Simulation summary

OFR2 gives a tetragonal SrPd₂ZnAl(100) slab [I4̄m2] (4.2 Å film) a WF of 3.40 eV.
rVV10 predicts that rhombohedral Zr₃TiTe₈ [R3̄m] has a G_VRH of 11.33 GPa, an isotropic Young's modulus in the Voigt–Reuss–Hill (VRH) scheme of 29.97 GPa, a C11 of 65.56 GPa, a C12 of 17.12 GPa, a C13 of 14.49 GPa and a C33 of 38.08 GPa.
HSE06 gives orthorhombic Zn₂GaNO₂ [Cmc2₁] a ΔH_f of -1.22 eV atom⁻¹.
r2SCAN+D3(BJ) predicts that a Lu_{La} center (7-fold site) in orthorhombic La₃BiO₇ [Cmcm] (1 in 12) (remark: doubtful: it includes the strain energy of another functional's geometry) has a substitution energy E_sub of -0.13 eV.
HSE06 predicts that a (010) film of PbS2 (about 10 Å thick, with Mn for the outermost Pb) has a maximum atom-resolved spin moment of 4.510 Bohr magnetons.
HSE06 gives a Cs_{Ba} center in monoclinic BaSF [C2/m] (1 in 8) a calculated widest gap in the density of states around E_F of 3.030 eV, a calculated HOMO-LUMO gap of 0.389 eV, a total spin moment m_s of the cell of 1 Bohr magnetons and a maximum atom-resolved spin moment of 0.208 Bohr magnetons. As measured, undoped BaSF (C2/m) has a band gap of 2.7 eV (optical reflectance).
rVV10 predicts that a N_{C} center (site 3 of 6) in rhombohedral Sn₃Si₅C₆Ge₂ [R3m] (5.56% N) has a density of states within about 0.4 eV of the Fermi energy of 0.154 states/eV per atom.
optB86b-vdW predicts that an orthorhombic In₅As₄Sb(100) slab [Imm2] (8.7 Å film) (remark: doubtful: it includes the strain energy of another functional's geometry) has an E_surf of 0.58 J m⁻².
r2SCAN predicts that a Va_{N}× center (site 1 of 3) in hexagonal Ta₃W₂N₅ [P6̄m2] (40-atom cell) has an average outward breathing displacement of the defect's nearest neighbours of -0.023 Å and a greatest distance moved by any host atom of 0.045 Å.
SG4 predicts that the (100) surface of K2HOBr [P21/m] (6.3 Å film) has an ionisation energy of 4.30 eV.
BEEF-vdW gives a tetragonal Ir₃Rh(100) slab [I4/mmm] (7.6 Å film) (remark: doubtful: it includes the strain energy of another functional's geometry) an E_surf of 2.83 J m⁻².
r2SCAN predicts that rhombohedral CuPtF₆ [R3̄] has a density of states within about 0.4 eV of the Fermi energy of 0.345 states/eV per atom, a DOS spin polarization near E_F of -99.89 % and a maximum atom-resolved spin moment of 0.793 Bohr magnetons.